DFT results

Mg2TiO4 (space group Imma), -0.8% biaxial strain in the (010) plane / HSE06 hybrid DFT / distance from Ti to its farthest first-shell neighbor 1.872 angstrom / strain perpendicular to the (010) plane 0.522 %
NbWSe2Te2 (space group P3m1), +1% (0001) biaxial strain, out-of-plane dimension fixed / rev-vdW-DF2 / strain energy 2.282 meV per atom / average of the two in-plane principal stresses (tension taken as positive) 1.628 GPa
Mg5FeNi2O8 (space group P4/mmm) / HSE06 hybrid DFT (remark: not the ground state) / maximum spin magnetic moment on a single atom 3.584 μ_B
L12 Mn3Ge (space group Pm-3m), +1.6% biaxial strain in the (111) plane / PBEsol+SOC / net magnetic moment μ 1.82 μB/atom; vs expt.: unstrained Mn3Ge (D0_22, I4/mmm): saturation moment per atom 0.23 μB (298 K, composition Mn3.4Ge)
tin sulfide (SnS2), isolated sheet / DFT-LDA / lowest Γ-point phonon frequency excluding acoustic modes (imaginary reported as negative) 197.4 cm⁻¹
tungsten gallium iodide (WGaI6) (space group F-43m) / r²SCAN+SOC / D(E) averaged from about 0.2 eV below to about 0.2 eV above E_F 0.868 states/eV per atom
Na3CrH6 (space group C2/m), -1.5% biaxial strain in the (001) plane / B3LYP / E_onset (α = 10 μm⁻¹) 6.005 eV / power reflection coefficient at 589 nm 7.188 % / optical constant n at 589 nm 1.733 / imaginary part of the refractive index at 589 nm 0.000 / optical constant n at 193 nm 2.460 / imaginary part of the refractive index at 193 nm 0.794
Ga4P3Bi (space group I-42m) / DFT (PBEsol) (remark: without LO-TO splitting) / highest Γ-point phonon frequency 356 cm⁻¹
zirconium tungsten niobium carbide (ZrWNbC3) (space group P3m1) / r2SCAN meta-GGA / volume per atom 11.5 Å^3/atom
C16H6S6 (space group C2/c), at 0.5 gigapascals / r²SCAN+D3(BJ) / distance from H to its farthest first-shell neighbor 1.081 angstrom / ΔV/V_0 -3.318 %
intermetallic ScZnAlSn (space group Pmmm) / OFR2 / volume per atom 18.3 Å^3/atom
CsSrCaO6Br (space group R3) / HSE06 hybrid DFT / volumetric mass density 4.449 g/cm^3 / avg. NN distance r_NN 1.998 angstrom / length of lattice vector a 5.837 angstrom / lattice parameter c 16.57 angstrom / ⟨d_NN⟩ (Br site, 6-fold coordination) 1.789 angstrom
Sr6TaO8 (space group Fm-3m) / r2SCAN meta-GGA / length of lattice vector a 10.20 angstrom / volumetric mass density 5.227 g/cm^3 / avg. NN distance r_NN 2.301 angstrom
intermetallic RuPb2 (space group P4/mmm) / DFT (PBEsol) / elastic stiffness c13 34.01 GPa / elastic stiffness c33 114.3 GPa / elastic stiffness c44 3.56 GPa / isotropic Poisson ratio (VRH) 0.397
intermetallic Co4Ni3Ga (space group I4/mmm), (001)-plane biaxial strain: -1% / DFT (PBEsol) / net magnetic moment μ 0.89 μB/atom
intermetallic Ba2AgPd3Zn4 (space group C222) / HSE06 hybrid DFT / calculated band-gap energy 0.00 eV
intermetallic Hf4FeZn3 (space group P4/mmm), antiferromagnetic order between adjacent (001) planes / DFT-LDA (remark: doubtful: it includes the strain energy of another functional's geometry) / ΔE relative to the FM-initialized calculation 2.33 meV per Fe atom
intermetallic Nb4Ag3 (space group P6/mmm), same cell size and shape as Nb4Cu3 / PET-MAD-S 1.6 (machine-learned potential) / G_VRH 67.43 GPa / VRH Young's modulus 182.2 GPa / elastic stiffness c11 458.5 GPa / elastic stiffness c12 278.2 GPa / elastic stiffness c13 149.4 GPa / elastic stiffness c33 161.2 GPa
CaTcF6 (space group Fm-3m) / r2SCAN meta-GGA / formation energy -2.90 eV/atom
strontium zinc oxide (SrZn7O8) (space group P3m1) / r²SCAN+rVV10 / electron effective mass m* 0.21 m₀
Sc4PtZnAlGa (space group R3m) / PET-OMat-S (machine-learned potential) / volume per atom 18.9 Å^3/atom
TlF (space group Pbcm) / r²SCAN+rVV10 / volume per atom 20.4 Å^3/atom; vs expt.: volume 21.68 Å³/atom (diffraction)
Mg2BeCd2HgS6 (space group Pm) / PET-OMat-S (machine-learned potential) / volume per atom 23.0 Å^3/atom
C6H4S4 (space group P21/c) / HISS / calculated band-gap energy 2.62 eV
lithium manganese arsenide (LiMnAs) (space group P4/nmm) / MACE-MPA-0 (machine-learned potential) (remark: not the ground state) / formation energy -0.34 eV/atom
ordered HgAs0.75P1.25 (space group P1) / HSE06 hybrid DFT / calculated band-gap energy 1.49 eV
manganese bismuth oxide (MnBiO) (space group R-3m) / GAM (remark: doubtful: it includes the strain energy of another functional's geometry) / formation energy -0.76 eV/atom
SnTiO3 (space group Amm2) / MS2 / hole effective mass m_h* harmonically averaged over directions 0.433 m₀
cadmium nitride (CdN3) (space group P21/c), at 8 gigapascals / rev-vdW-DF2 / volume per atom 12.8 Å^3/atom
VSe (space group Cmcm) / HSE06 hybrid DFT / maximum spin magnetic moment on a single atom 2.507 μ_B
MoMnCoZn (space group F-43m) / TM (remark: doubtful: it includes the strain energy of another functional's geometry) / formation energy 0.05 eV/atom
C7H3F2N (space group P21/m), at 2 gigapascals / rVV10 / lowest Γ-point phonon frequency excluding acoustic modes (imaginary reported as negative) 42.89 cm⁻¹